Computed values

Sr2OsO6 (strontium osmium oxide) (space group Fm-3m) / DFT (PBE) / magnetic moment: 0.0 μ_B/atom
KVO3 (potassium vanadium trioxide) (space group Cmcm) / r2SCAN+U / theoretical density: 2.61 g/cc / signed distance to the hull of all other phases (positive above): 10 meV per atom [expt.: KVO3 (orthorhombic, Pbcm): density = 2.848 g/cm³ (calculated from measured cell, X-ray density)]
Sr-Pd-Sn compound SrPdSn (space group Pnma) / DFT (PBE) / E_f: -0.7 eV per atom
RbRhIrF6 (rubidium rhodium iridium fluoride) (space group Pmmm) / r2SCAN meta-GGA / E_f: -1.8 eV per atom
tetragonal niobium oxide phosphate / r2SCAN+U / atomic volume: 12 Å^3/atom [expt.: volume = 11.97 Å³/atom (298 K, diffraction)]
KAsF6 (potassium hexafluoroarsenate(V)) (space group R-3) / r2SCAN+rVV10 / atomic volume: 13 Å^3/atom [expt.: volume = 14.17 Å³/atom (291 K, diffraction)]
Ta2NiP (tantalum nickel phosphide) (space group Pnma) / r2SCAN meta-GGA / magnetic moment: 0.0 μ_B/atom
RbH (space group Cmcm) / r2SCAN+rVV10 / atomic volume: 24 Å^3/atom [expt.: RbH (Fm-3m): volume = 27.50 Å³/atom (diffraction)]